First-principles data

When cubic V2MnO4 is calculated with r2SCAN+U, the formation energy is -2.42 eV per atom.

When YSAG (Al3Sc2Y3O12) is calculated with r2SCAN+D4, the formation energy is -3.76 eV per atom.

When SnCs2P2Se6 (P21/c, monoclinic) is calculated with optB86b-vdW, the formation energy is -0.62 eV per atom.

We ran PBE+D3 on HgCl2 (Pnma, orthorhombic) and found that its formation energy is -0.73 eV per atom. In experiments on HgCl2 (Pnma), the formation enthalpy is -224.3 kJ/mol (298.15 K).

We ran PBE0 on AgAlTe2 (I-42d) and found that its formation energy is -0.52 eV per atom.

We ran rev-vdW-DF2 on AlNa3F6 (P21/c, monoclinic) and found that its formation energy is -3.25 eV per atom. As measured, it has a formation enthalpy of -3312 kJ/mol (298 K, Kubaschewski's thermochemical tables).

When CuLaOTe (P4/nmm, tetragonal) is calculated with DFT-PBEsol, the formation energy is -1.91 eV per atom.

When inverse spinel Fe2MgO4 (Imma, orthorhombic) is calculated with r2SCAN0, the formation energy is -2.35 eV per atom. As measured, Fe2MgO4 (magnesioferrite, Fd-3m) has a formation enthalpy of -1440 kJ/mol (298 K).

We ran r2SCAN+D3 on Ba2RbP5O15 (Pc, monoclinic) and found that its formation energy is -2.70 eV per atom.

When CuCdSe2O6 (P21/c, monoclinic) is calculated with B3LYP, the formation energy is -0.91 eV per atom.

We ran optB86b-vdW on CrLiGe2O6 pyroxene and found that its formation energy is -1.94 eV per atom.

When rock-salt TaN is calculated with r2SCAN+rVV10, corrected for spin-orbit coupling, the formation energy is -1.04 eV per atom. Experiment gives TaN (hexagonal) a formation enthalpy of -251 kJ/mol (298 K).

We ran optB88-vdW on demicheleite-(Cl) (BiSCl) (Pnma, orthorhombic) and found that its formation energy is -0.80 eV per atom. As measured, it has a formation enthalpy of -207.5 kJ/mol (powder, 298 K, decomposition pressure measurements).

We ran DFT-PBE on Lu7CsS11 (Cmce, orthorhombic) and found that its formation energy is -2.00 eV per atom.

When CdYCsSe3 (Cmcm, orthorhombic) is calculated with rev-vdW-DF2, the formation energy is -1.41 eV per atom.

We ran RPBE on Ni2Sc (Fd-3m, cubic) and found that its formation energy is -0.50 eV per atom. Measurements on Ni2Sc (Fd-3m) find a formation enthalpy of -129 kJ/mol (powder, direct synthesis calorimetry).

We ran DFT-HSE06 on SnGa4Se7 (Pc, monoclinic) and found that its formation energy is -0.68 eV per atom.

We ran DFT-PBE on FeB-type NiY and found that its formation energy is -0.45 eV per atom.

When MnBaF4 (Cmc21, orthorhombic) is calculated with PBE+U, the formation energy is -3.60 eV per atom.

We ran r2SCANh on Hg3AsS4Br (P63mc) and found that its formation energy is -0.30 eV per atom.

When skutterudite IrAs3 is calculated with r2SCANh, the formation energy is -0.55 eV per atom.

We ran B3LYP on wolframite-type MoMnO4 and found that its formation energy is -2.17 eV per atom. Experimentally, MoMnO4 (monoclinic, C2/m) has a formation enthalpy of -1191.6 kJ/mol (298 K).

We ran RPA on TbB2 (P6/mmm, hexagonal) (on the r2SCAN structure) and found that its formation energy is -0.65 eV per atom.

We ran rev-vdW-DF2 on In3Tm (Pm-3m, cubic) and found that its formation energy is -0.39 eV per atom.